* VFe$_{2}$Si in Fm$\bar{3}$m, cubic: DFT-PBEsol (remark: doubtful) G$_{H}$ 67.53 GPa, E$_{VRH}$ 187.0 GPa, C$_{11}$ 301.3 GPa, Poisson's ratio (Hill) 0.385
* MgZn$_{4}$Se$_{2}$Te$_{3}$ in I$\bar{4}$m2, tetragonal: PET-MAD-S 1.6 (machine-learned potential) G$_{H}$ 23.75 GPa, E$_{VRH}$ 61.42 GPa, C$_{11}$ 86.78 GPa, C$_{12}$ 22.03 GPa, C$_{13}$ 39.76 GPa, C$_{33}$ 68.47 GPa
* In$_{2}$GaAlSe$_{6}$ in Cm, monoclinic: MACE-MPA-0+D3(BJ) (machine-learned potential) G$_{H}$ 18.57 GPa, E$_{VRH}$ 49.72 GPa, Poisson's ratio (Hill) 0.339, v$_{L}$ (polycrystal) 3.730 km/s, v$_{t}$ (polycrystal) 1.842 km/s, Debye temperature from elastic constants 212.6 K
* tetragonal WSi2 in I4/mmm: DFT-PBE G$_{H}$ 189.3 GPa, E$_{VRH}$ 440.9 GPa, structural energy difference relative to the P6222 form -67.85 meV atom⁻¹ [measured: shear modulus = 204 GPa, Young's modulus = 468 GPa]
* 1T-SnS$_{2}$: PBE+D3(BJ) G$_{H}$ 22.95 GPa, E$_{VRH}$ 56.61 GPa, C$_{11}$ 125.9 GPa, C$_{12}$ 32.68 GPa, C$_{13}$ 13.48 GPa
* CrFe$_{2}$Co$_{2}$Ni$_{7}$ in P$\bar{4}$m2, tetragonal: MEAM (force field) G$_{H}$ 82.27 GPa, E$_{VRH}$ 215.7 GPa, C$_{11}$ 270.3 GPa, C$_{12}$ 152.0 GPa, C$_{13}$ 150.4 GPa, C$_{33}$ 262.6 GPa
* ordered AlP$_{0.25}$As$_{0.75}$ in R3m, rhombohedral: GFN1-xTB (tight binding) G$_{H}$ 30.14 GPa, E$_{VRH}$ 78.76 GPa, C$_{11}$ 115.8 GPa, C$_{12}$ 47.82 GPa, C$_{13}$ 39.87 GPa, C$_{33}$ 123.7 GPa
* ordered Mg$_{0.5}$Zn$_{0.5}$Se in P3m1, trigonal: SevenNet-0 (machine-learned potential) G$_{H}$ 18.55 GPa, E$_{VRH}$ 49.52 GPa, C$_{11}$ 75.12 GPa, C$_{12}$ 39.64 GPa, C$_{13}$ 32.45 GPa, C$_{33}$ 90.88 GPa
* BaZrO$_{3}$ in Pm$\bar{3}$m, cubic, on the lattice of BaMoO3: DFT-PBE G$_{H}$ 123.4 GPa, E$_{VRH}$ 316.9 GPa, C$_{11}$ 474.1 GPa, C$_{12}$ 129.8 GPa, C$_{44}$ 98.49 GPa [measured: unstrained BaZrO3 (Pm-3m): Young's modulus = 243 GPa; unstrained BaZrO3 (cubic perovskite, Pm-3m): shear modulus = 103 GPa]
* zinc-blende MgO: r2SCAN+D4 G$_{H}$ 52.04 GPa, E$_{VRH}$ 137.8 GPa, C$_{11}$ 160.8 GPa, C$_{12}$ 115.6 GPa, C$_{44}$ 90.04 GPa [measured: MgO (Fm-3m): shear modulus = 128 GPa (recommended reference value G0, fully dense), Young's modulus = 300 GPa (298 K)]
* Al2PSb in P-4m2: PET-OMat-S (machine-learned potential) G$_{H}$ 35.11 GPa, E$_{VRH}$ 88.78 GPa, C$_{11}$ 119.6 GPa, C$_{12}$ 23.41 GPa, C$_{13}$ 45.37 GPa, C$_{33}$ 97.09 GPa
* Ru$_{4}$RhCo$_{3}$ in Pmm2, orthorhombic: SevenNet-l3i5 (machine-learned potential) G$_{H}$ 73.71 GPa, E$_{VRH}$ 201.7 GPa
* ordered Hf$_{0.5}$Zr$_{0.5}$Si$_{2}$ in F222, orthorhombic: PET-OMAD-S (machine-learned potential) G$_{H}$ 81.42 GPa, E$_{VRH}$ 200.7 GPa, Poisson's ratio (Hill) 0.233, v$_{L}$ (polycrystal) 5.948 km/s, v$_{t}$ (polycrystal) 3.512 km/s, Debye temperature from elastic constants 459.6 K
* TiVGe4 in F222: PET-OMat-S (machine-learned potential) G$_{H}$ 84.80 GPa, E$_{VRH}$ 206.5 GPa, Poisson's ratio (Hill) 0.217, v$_{L}$ (polycrystal) 5.816 km/s, v$_{t}$ (polycrystal) 3.495 km/s, Debye temperature from elastic constants 461.4 K
* La2Si2O7 in Fd-3m: MACE-MPA-0+D3(BJ) (machine-learned potential) G$_{H}$ 104.1 GPa, E$_{VRH}$ 267.6 GPa, C$_{11}$ 336.0 GPa, C$_{12}$ 143.2 GPa, C$_{44}$ 109.6 GPa
* PtPdNi$_{2}$ in R3m, rhombohedral: MACE-MPA-0 (machine-learned potential) G$_{H}$ 73.87 GPa, E$_{VRH}$ 197.5 GPa, C$_{11}$ 334.5 GPa, C$_{12}$ 157.5 GPa, C$_{13}$ 132.9 GPa, C$_{33}$ 306.7 GPa
* TaMoCo$_{4}$ in F$\bar{4}$3m, cubic: PET-OMat-S (machine-learned potential) G$_{H}$ 116.9 GPa, E$_{VRH}$ 296.8 GPa, C$_{11}$ 352.8 GPa, C$_{12}$ 145.0 GPa, C$_{44}$ 126.5 GPa, Poisson's ratio (Hill) 0.269
* Co$_{2}$TiWO$_{8}$ in Amm2, orthorhombic: PET-OMat-S (machine-learned potential) (remark: not the ground state) G$_{H}$ 33.90 GPa, E$_{VRH}$ 85.96 GPa
* TiSSe in P3m1, trigonal, on the lattice of HfSSe: PBE+D3(BJ) G$_{H}$ 16.76 GPa, E$_{VRH}$ 36.03 GPa, C$_{11}$ 78.42 GPa, C$_{12}$ 8.86 GPa, C$_{13}$ -1.94 GPa
* CsMgBi in P4/nmm: PBEsol+SOC G$_{H}$ 10.23 GPa, E$_{VRH}$ 25.27 GPa, C$_{11}$ 39.13 GPa, C$_{12}$ 6.21 GPa, C$_{13}$ 9.46 GPa, C$_{33}$ 19.94 GPa
* Pd$_{3}$Bi$_{2}$O$_{2}$ in R$\bar{3}$m, rhombohedral: SevenNet-l3i5 (machine-learned potential) G$_{H}$ 21.71 GPa, E$_{VRH}$ 60.08 GPa, C$_{11}$ 117.1 GPa, C$_{12}$ 84.21 GPa, C$_{13}$ 67.93 GPa, C$_{33}$ 107.5 GPa
* InGaSn$_{2}$O$_{6}$ in R3, rhombohedral: SevenNet-0 (machine-learned potential) G$_{H}$ 45.37 GPa, E$_{VRH}$ 122.8 GPa, C$_{11}$ 219.1 GPa, C$_{12}$ 129.9 GPa, C$_{13}$ 99.76 GPa, C$_{33}$ 177.2 GPa
* ordered Ge$_{0.25}$Si$_{0.75}$ in Cmcm, orthorhombic: DFT-PBEsol G$_{H}$ 59.39 GPa, E$_{VRH}$ 145.3 GPa, Poisson's ratio (Hill) 0.223, Vickers hardness H$_{V}$ from an empirical formula 8.968 GPa, v$_{L}$ (polycrystal) 7.267 km/s
* zinc-blende InSb in F-43m: DFT-PBE G$_{H}$ 19.08 GPa, E$_{VRH}$ 48.79 GPa, C$_{11}$ 53.67 GPa, C$_{12}$ 28.18 GPa, C$_{44}$ 25.01 GPa, Poisson's ratio (Hill) 0.278 [measured: shear modulus = 23 GPa (isotropic average), Young's modulus = 61.9 GPa (zincblende, isotropic polycrystal average), C11 = 67.2 GPa (single crystal, 298 K, adiabatic), C12 = 36.45 GPa (single crystal, 300 K), C44 = 30.2 GPa (ZnS type, single crystal, adiabatic), Poisson's ratio = 0.298 (isotropic average of measured elastic constants)]
* ordered ZnS$_{0.5}$Se$_{0.5}$ in R3m, rhombohedral: DFT-PBE G$_{H}$ 29.73 GPa, E$_{VRH}$ 77.10 GPa, structural energy difference relative to the P3m1 form -3.39 meV atom⁻¹
* SnGe4Si in P3m1: MACE-MPA-0 (machine-learned potential) G$_{H}$ 30.35 GPa, E$_{VRH}$ 78.72 GPa, C$_{11}$ 108.2 GPa, C$_{12}$ 44.16 GPa, C$_{13}$ 39.39 GPa, C$_{33}$ 119.0 GPa
* PtCu$_{2}$Al$_{2}$ in R3m, rhombohedral: EAM (force field) (remark: doubtful: it relaxed to a cell whose proportions differ from the given one's by over 8%) G$_{H}$ 38.18 GPa, E$_{VRH}$ 103.5 GPa, C$_{11}$ 190.9 GPa, C$_{12}$ 100.1 GPa, C$_{13}$ 76.54 GPa, C$_{33}$ 183.9 GPa
* Li8GeO6 in R-3: SevenNet-0+D3(BJ) (machine-learned potential) G$_{H}$ 62.57 GPa, E$_{VRH}$ 158.1 GPa, C$_{11}$ 195.9 GPa, C$_{12}$ 83.14 GPa, C$_{13}$ 63.21 GPa, C$_{33}$ 193.2 GPa
* ScGa$_{2}$AlO$_{6}$ in R3, rhombohedral, R3 order with 54% unlike pairs: SevenNet-l3i5 (machine-learned potential) G$_{H}$ 84.61 GPa, E$_{VRH}$ 221.3 GPa, C$_{11}$ 337.3 GPa, C$_{12}$ 159.2 GPa, C$_{13}$ 111.5 GPa, C$_{33}$ 299.4 GPa
* NbAs in I4$_{1}$md, tetragonal: DFT-PBE G$_{H}$ 89.26 GPa, E$_{VRH}$ 226.5 GPa, C$_{11}$ 269.5 GPa, C$_{12}$ 140.0 GPa, C$_{13}$ 111.2 GPa, C$_{33}$ 219.2 GPa
* PtPd in P4/mmm, tetragonal, on the lattice of PtAu: PET-OMAD-S (machine-learned potential) G$_{H}$ 35.80 GPa, E$_{VRH}$ 100.1 GPa, C$_{11}$ 244.2 GPa, C$_{12}$ 110.3 GPa, C$_{13}$ 141.5 GPa, C$_{33}$ 194.2 GPa
* In4PAs2Sb in Pm: PET-MAD-S 1.6 (machine-learned potential) G$_{H}$ 23.48 GPa, E$_{VRH}$ 61.50 GPa, Poisson's ratio (Hill) 0.310, Vickers hardness H$_{V}$ from an empirical formula 3.545 GPa, v$_{L}$ (polycrystal) 3.970 km/s, v$_{t}$ (polycrystal) 2.084 km/s